Q: What does LDA give for monoclinic Sn3O4 in P21/c?
A: The calculated widest gap near the Fermi level is 1.817 eV and the calculated gap between filled and empty levels is 1.817 eV.
In the lab, Sn3O4 (P21/c) shows a band gap of 2.61 eV (nanostructure, diffuse reflectance).